First-principles data

r²SCAN+SOC predicts that the (100) surface of tetragonal CaZnGa3 [I4mm, No. 107] (8.3-Å-thick slab) has a density of states within about 0.2 eV of the Fermi level of 0.415 states/eV per atom.
DFT (PBEsol) gives the (010) surface of monoclinic ZnAl3 [C2/m, No. 12] (5.6-Å-thick slab) a work function of 4.31 eV.
DFT (PBEsol) gives SrScAs [I4/mmm] a volume of 25.3 Å³/atom.
DFT (r2SCAN) gives the (100) surface of tetragonal CaNiPN [P4/nmm, No. 129] (7.2-Å-thick slab) a mean distance to the nearest neighbour of 1.942 Å, a distance between the film's outermost nuclei of 5.579 Å and a shortest distance between two atoms of 1.609 Å.
DFT (LDA) predicts that the (110) surface of triclinic Au3Ge2 [P-1, No. 2] (8.9-Å-thick slab) has a calculated band gap of 0.00 eV.
r²SCAN+rVV10+SOC gives a neutral Ag-site vacancy (next to 5 Ag and 7 Cu) in triclinic Ag3Cu4 [P1, No. 1] (35-atom host supercell, Cu-rich regime) (remark: doubtful: it includes the strain energy of another functional's geometry) a formation energy of 1.44 eV.
hybrid DFT (HSE06) predicts that Ta substituting for Zr (site 2 of 2) in D024 ZrPt3 [P63/mmc] (1 in 8) has a density of states within about 0.4 eV of the Fermi level of 0.158 states/eV per atom.
TASK predicts that a 2D form of Ge2SeTe (at an in-plane biaxial strain of +0.75%) has a calculated widest gap near the Fermi level of 0.927 eV and a calculated gap between filled and empty levels of 0.927 eV.
hybrid DFT (HSE06) predicts that the (11-20) surface of rhombohedral NiB4 [R-3m, No. 166] (7.2-Å-thick slab) (remark: doubtful: it includes the strain energy of another functional's geometry) has a surface energy of 2.51 J/m2.
r²SCAN+D3(BJ) gives S substituting for Se in SrCuSeF [P4/nmm] (1 in 8) a calculated widest gap near the Fermi level of 1.889 eV and a calculated gap between filled and empty levels of 1.889 eV. In the lab, SrCuSeF (P4/nmm) shows an optical gap of 2.8 eV (at an unstated temperature, by optical transmission, on a film).
DFT (r2SCAN) predicts that the (100) surface of CaAg2GaS4 [I-42m] (10.2 Å film) has a work function of 6.38 eV.
hybrid DFT (HSE06) gives orthorhombic ScNbP [Pnma, No. 62] a density of states within about 0.4 eV of the Fermi level of 0.319 states/eV per atom.
hybrid DFT (HSE06) gives a sheet of TiF a density of states within about 0.4 eV of the Fermi level of 0.267 states/eV per atom.
PBEsol+DMFT gives HfFe4Al [F-43m] a largest lasting moment of a d shell in the paramagnet of 0.900 μB and a largest instantaneous moment of a d shell of 1.961 μB.
r²SCAN+rVV10 predicts that a neutral K-site vacancy in rhombohedral K2SrCr2O8 [R-3m, No. 166] (supercell of 26 atoms) has a net spin moment of the cell of 0.994 μB and a largest spin moment on one atom of 0.220 μB.
optPBE-vdW gives a vanadium substitutional on Co in alpha′-CoFe (site fraction 1/16) (remark: doubtful: it includes the strain energy of another functional's geometry) a substitution energy of 0.05 eV.
EAM (force field) gives Co10Ni3Pt3 [Imm2] a volume of 11.6 Å³/atom.
MVS gives a neutral Mg-on-Ag antisite (next to 6 Ag, 2 Al and 6 Mg) in Mg5Ag6Al [C2/m] (24-atom cell) a density of states within about 0.4 eV of the Fermi level of 0.257 states/eV per atom.
DFT (r2SCAN) predicts that the (100) surface of FePtNi2 [I4/mmm] (7.3 Å film) has a density of states within about 0.2 eV of the Fermi level of 0.886 states/eV per atom, a spin polarisation near the Fermi level of -63.41 % and a largest spin moment on one atom of 3.307 μB.
DFT (PBEsol) predicts that the (100) surface of Ti2TaAl9 [C2/m] (20.5 Å film) has a surface energy of 1.72 J/m2.
DFT (r2SCAN) gives the (100) surface of tetragonal Mn2CrGeN [I4/mcm, No. 140] (5.2-Å-thick slab) (remark: doubtful) a work function of 3.72 eV.
SevenNet-l3i5 (machine-learned potential) predicts that neutral C at an interstitial site in tetragonal FeCo2Pt [P4mm, No. 99] (32-atom supercell, elemental reference states) has a formation energy of 2.20 eV.
hybrid DFT (HSE06) predicts that Tl2Pt2O7 [Fd-3m] has a calculated widest gap near the Fermi level of 1.933 eV and a calculated gap between filled and empty levels of 1.933 eV.
DFT (PBEsol) gives tetragonal Rh3Ni4 [I4/mmm, No. 139] a density of states within about 0.2 eV of the Fermi level of 1.636 states/eV per atom, a spin polarisation near the Fermi level of -25.98 %, a shear modulus (Hill average) of 117.3 GPa, a Young's modulus (Hill average) of 303.0 GPa, an elastic constant C11 of 418.1 GPa and an elastic constant C12 of 140.0 GPa.
HISS predicts that neutral F at an interstitial site in cubic MnZnFe4O8 [F-43m, No. 216] (supercell of 28 atoms) has a net spin moment of the cell of 17 μB and a largest spin moment on one atom of 4.124 μB.
vdW-DF-C09 gives the (110) surface of tetragonal Mg4ZnGa [P4/mmm, No. 123] (11.5-Å-thick slab) a calculated band gap of 0.00 eV.
DFT (r2SCAN) gives a neutral P interstitial in Al4P2AsSb [P3m1] (72-atom cell) (remark: doubtful: a missing or small moment may come from starting with too little spin, or none) a calculated widest gap near the Fermi level of 0.334 eV and a calculated gap between filled and empty levels of 0.000 eV.
DFT (r2SCAN) gives the (010) surface of monoclinic La4Bi2AsN2 [C2/m, No. 12] (4.2-Å-thick slab) a mean distance to the nearest neighbour of 2.449 Å, a distance between the film's outermost nuclei of 4.412 Å and a shortest distance between two atoms of 2.134 Å.
optPBE-vdW gives a neutral Li vacancy in RbLi2YCl6 [R-3] (40-atom cell) a net spin moment of the cell of 0.999 μB and a largest spin moment on one atom of 0.075 μB.
DFT (r2SCAN) gives a Cd substitutional on Zn in rhombohedral ZnMn3O7 [R-3, No. 148] (site fraction 1/4) (remark: not the ground state) a calculated widest gap near the Fermi level of 1.949 eV and a calculated gap between filled and empty levels of 1.949 eV.
r²SCAN+SOC gives a Tl substitutional on Al in trigonal Co2AlSi2 [P-3m1, No. 164] (site fraction 1/6) a density of states within about 0.4 eV of the Fermi level of 0.325 states/eV per atom.
DFT (r2SCAN) gives orthorhombic CsRbBr2F2 [Cmcm, No. 63] (remark: doubtful) a hole mass (harmonic mean over directions) of 2.554 m_e.